We ran DD-RSH-CAM with spin-orbit coupling on zinc-blende gallium monophosphide in F-43m, no. 216 (at the r²SCAN equilibrium geometry) and found that its computed direct gap E_g^dir is 2.87 eV. Measurements on it find a smallest direct gap of 2.78 eV (zincblende, 300 K, at zone centre).
When cubic mercury(II) telluride in F-43m, no. 216 is calculated with BEEF-vdW, the V/N is 38.3 Å^3/atom. In experiments on it, the volume is 33.85 Å³/atom (diffraction).
When ilmenite sodium metabismuthate in R-3, no. 148 is calculated with DFT-HSE06, the V/N is 14.4 Å^3/atom. When NaBiO3 (R-3) is measured, the volume is 14.31 Å³/atom (diffraction).
When MgCu2-type Al2Ca is calculated with DFT-HSE06, the second-order elastic constant C33 is 118 GPa, the second-order elastic constant C44 is 41.9 GPa and the second-order elastic constant C66 is 41.9 GPa.
When NdPt2 in Fd-3m is calculated with DFT-PBE, the ΔE_f is -1.04 eV/atom. Measurements on it find a formation enthalpy of -293.8 kJ/mol (powder, direct synthesis calorimetry).
When TaFe2 in P63/mmc is calculated with AM05, the local spin moment on Ta is 0.07 μB and the local spin moment on Fe is 0.67 μB.
When half-Heusler HfPdSn is calculated with revPBE, the ΔE_f is -0.68 eV/atom.
When γ-tungstia (at the r²SCAN equilibrium geometry) is calculated with G₀W₀@r²SCAN, the computed VBM–CBM gap is 3.12 eV. As measured, it has a band gap of 2.8 eV (approximate).
When tenorite (copper monoxide) is calculated with r²SCAN+D3 (remark: the highest of several in any direction; with HSE06's ε∞), the ν_LO(Γ) is 657 cm⁻¹.
When β-dimolybdenum nitride is calculated with r²SCAN+D4, the ΔE_f is -0.37 eV/atom. In experiments on Mo2N (I41/amd), the formation enthalpy is -81.9 kJ/mol (at 298 K, by combustion calorimetry).
When InNaSe2 in R-3m, no. 166 is calculated with DFT-PBE, the V/N is 24.9 Å^3/atom. As measured, InNaSe2 (R-3m) has a volume of 23.79 Å³/atom (diffraction).
When schafarzikite (FeO4Sb2) is calculated with AM05, the local spin moment on Fe is 3.29 μB. As measured, FeO4Sb2 (P42/mbc) has an ordered moment of 3.8 μB (for Fe, 4.2 K, neutron powder diffraction).
We ran r²SCAN+rVV10 on Na6OS8Si3 in P2_1/c, no. 14 and found that its crystal cohesive energy is 4.08 eV/atom.
When α-zirconium monosilicide is calculated with revPBE, the cell parameter a is 7.044 Å, the unit-cell parameter b is 3.818 Å and the c-axis length is 5.344 Å. Experimentally, it has a = 6.968, b = 3.778, c = 5.291 Å (diffraction, on the paper's own axes).
When rock-salt RbI in Fm-3m is calculated with DFT-PBEsol, the bulk modulus K is 11 GPa. Experiment gives RbI (Fm-3m) a bulk modulus of 13.1 GPa (4.2 K).
We ran BLYP on Ni3Sn-type InSc3 and found that its ΔE_f is -0.26 eV/atom.
When B2 GaNi in Pm-3m, no. 221 is calculated with B3LYP, the ΔE_f is -0.31 eV/atom. In experiments on GaNi (Pm-3m), the formation enthalpy is -91 kJ/mol, or -0.47 eV/atom (B2).
When phenakite-type dilithium tetrafluoroberyllate is calculated with r²SCAN+D3, the computed direct gap E_g^dir is 8.65 eV.
When LBO (LBO) in Pna2_1, no. 33 is calculated with DFT-PBEsol, the ΔE_f is -2.48 eV/atom. Measurements on LiB3O5 (Pna21) find a formation enthalpy of -2335.9 kJ/mol (orthorhombic, 298 K).
We ran DFT-HSE06 on fluorite-type barium difluoride (at the r²SCAN equilibrium geometry) (remark: on the structure from r²SCAN) and found that its high-frequency dielectric constant ε_∞ is 2.20. Experimentally, it has an electronic permittivity of 2.16.
We ran HSE06+D3 on zinc tantalate (ZnTa2O6) in P4_2/mnm, no. 136 and found that its ε(0) is 35.0. Measurements on ZnTa2O6 (Pbcn) find a static permittivity of 38 (ceramic, 298 K).
We ran B3LYP on B1 potassium iodide and found that its ΔE_f is -1.72 eV/atom. In experiments on it, the formation enthalpy is -327.9 kJ/mol, or -1.699 eV/atom (298 K).
We ran RPBE on almandine (Al2Fe3O12Si3) and found that its cell parameter a is 11.755 Å. Measurements on it find a = 11.47 Å (almandine (garnet)).
When magnetite (Fe3O4) in Fd-3m is calculated with HSEsol, the cell parameter a is 8.337 Å. As measured, Fe3O4 (Fd-3m) has a = 8.39 Å.